First-principles data

compound, symmetry, case, functional, remark, result, measured
Ti3Ru2Ir, P4/mmm, -, rSCAN, -, calculated bandgap energy 0.00 eV, -
MoCr5AlGa, Pmm2, "biaxial ε_∥ = +2.4%, (001) plane", r2SCAN meta-GGA, -, lattice parameter a 4.725 Å; lattice constant b 4.729 Å; lattice constant c 4.590 Å; theoretical density 7.328 g/cm3; out-of-plane strain ε_⊥ for the (001) orientation -1.407 %, -
HfTe2, I-42d, on the lattice of GeTe2, M06-HF, -, calculated bandgap energy 5.21 eV, -
NiSbSn, R-3m, -0.5% biaxial strain in the (0001) plane, r2SCAN meta-GGA, -, lattice parameter a 4.499 Å; lattice constant c 21.37 Å; theoretical density 7.957 g/cm3; nearest-neighbor distance averaged over all atoms 2.688 Å; minimum first-shell coordination distance d_min of Sn 2.671 Å; d_max from Sn to its first coordination shell 3.133 Å, -
Lu3IrO6, R-3, -, r2SCAN meta-GGA, -, m_e* 2.71 m0, -
TiReFe4, F-43m, -, PET-OMat-S (machine-learned potential), -, lowest zone-center optical phonon frequency (negative if imaginary) 97.91 cm^-1, -
Cd3Hg2Te5, Imm2, -, r2SCAN meta-GGA, -, harmonic mean of the directional hole effective masses 0.113 m0; G_H 13.99 GPa; Hill-averaged Young's modulus 37.62 GPa; Poisson's ratio ν_H in the Hill approximation 0.345; v_L (polycrystal) 3.024 km s⁻¹, -
MgZnSe2, P3m1, -, DFT-LDA, -, enthalpy of formation -0.92 eV/atom, -
C6H10Cl4N4Sn, P-1, at p = 4 GPa, DD-r²SCANH, -, calculated bandgap energy 3.17 eV, -
Ti3Sn, Cmcm, "biaxial ε_∥ = -3%, (001) plane", HSE06 hybrid DFT, -, cell volume per atom 16.9 Å³/atom, -
C2H12B2N2, P21/c, at p = 2 GPa, HSE06+D3, -, cell volume per atom 6.5 Å³/atom, "C2H12B2N2 (P21/c) at ambient pressure: volume 7.55 Å³/atom (100 K, diffraction)"
Co2AuSn, P4/mmm, "biaxial ε_∥ = +2%, (100) plane", MVS, -, net magnetization 0.67 μ_B/atom, -
BaSbS2F, P21/c, -, r²SCAN+D3(BJ)-ATM, -, m_e* 0.57 m0, -
K4Li2AlGaP4, I222, "biaxial ε_∥ = +1.5%, (001) plane", r2SCAN meta-GGA, -, m_e* 0.65 m0, -
AlB3N4, Cm, -, HLE17, -, calculated bandgap energy 3.34 eV, -
CeCoSb2, P4/nmm, ↑↑↓↓ spin order, DFT-LDA, -, largest atomic spin magnetic moment 0.590 Bohr magnetons; E − E(parallel-spin start) 45.07 meV per Co atom, -
Ca4Ni4Al, C2/m, -, DFT (PBEsol), -, cell volume per atom 19.8 Å³/atom, -
Ca5Ir3S12, P-62m, -, r2SCAN meta-GGA, -, lattice parameter a 11.25 Å; lattice constant c 3.709 Å; theoretical density 4.748 g/cm3; nearest-neighbor distance averaged over all atoms 2.489 Å; minimum first-shell coordination distance d_min of Ca 2.756 Å; d_max from Ca to its first coordination shell 2.925 Å, -
Sc5Co4Ga, P4/mmm, "ε_[100] = +2.4%, uniaxial", DFT (PBEsol), -, net magnetization 0.04 μ_B/atom, -
Ta3WS6, R3, -, TM, doubtful: it includes the strain energy of another functional's geometry, enthalpy of formation -0.83 eV/atom, -
GaAl4B3P8, Cm, -, r2SCAN meta-GGA, -, cell volume per atom 17.0 Å³/atom, -
HgLi2AcBi2, P-3m1, -, TASK, -, calculated bandgap energy 0.00 eV, -
MnPd3Ag4, Immm, no spin, MS1, -, calculated bandgap energy 0.00 eV, -
PtNi3Si4, Cmc21, sheared by +0.75% between the [100] and [010] axes, GFN1-xTB (tight binding), doubtful: it relaxed to a cell whose proportions differ from the given one's by over 8%, E_strain 0.046 meV per atom; tangential stress 0.156 GPa, -